[DFT-PBEsol] BiFePb₂O₆ in P4/mmm, in the Pb₂FeNbO₆ lattice: net magnetic moment = 0.3 μB per atom
[rev-vdW-DF2] TiMnS₂Br₂ in Pmm2: net magnetic moment = 0.6 μB per atom
[vdW-DF-C09] PbSnO₂ in Cmc2₁, +4.5% biaxial strain parallel to (001), zero out-of-plane strain: computed band gap = 1.4 eV
[AM05] In₂Cu₃Ag₃ in Pmm2: density of states within about 0.2 eV of the Fermi level = 0.321 states/eV per atom
[r²SCAN+D4] Ag₄SrCTe in R3m (remark: doubtful: it includes the strain energy of another functional's geometry): formation energy = 0.2 eV per atom
[DFT (r2SCAN)] Cd2TeSe in Cm, -3% uniaxial strain along [010]: hole mass (harmonic mean over directions) = 0.238 m_e, energy relative to the unstrained cell = 4.046 meV/atom, uniaxial stress, positive in tension = -1.285 GPa
[GW (G0W0@PBE)] AlGaN₂ in P3m1, (0001) biaxial strain, ε = +0.75%: computed smallest direct gap = 3.796 eV
[DFT-PBEsol] InScN₂ in R-3m: density = 6.561 g/cm³, mean distance to the nearest neighbour = 2.264 Å
[PBEsol+D3] GaAl2N3 in P3m1, +4.5% shear strain between [11-20] and [1-100] (remark: doubtful): hole mass (harmonic mean over directions) = 0.572 m_e
[DFT-PBEsol] PbSiGe2 in P-4m2: elastic constant C33 = 83.99 GPa, elastic constant C44 = 35.81 GPa, Poisson's ratio (Hill average) = 0.280, longitudinal speed of sound in a polycrystal = 3.935 km/s, transverse speed of sound in a polycrystal = 2.177 km/s, elastic Debye temperature = 244.3 K
[DFT-PBEsol] wurtzite GaN in P6₃mc (remark: without LO-TO splitting): highest zone-center phonon frequency = 698 cm⁻¹ [experimental value: highest zone-centre phonon = 692 cm⁻¹ (300 K, inelastic x-ray scattering)]
[DFT-PBEsol] Pb₄SSe₃ in I4/mmm, under uniaxial strain of +0.75% in the [001] direction: lattice constant a = 6.052 Å, lattice constant c = 24.41 Å, density = 8.155 g/cm³, mean distance to the nearest neighbour = 3.009 Å, shortest distance from Se to its first shell of neighbours = 3.026 Å, longest distance from Se to its first shell of neighbours = 3.145 Å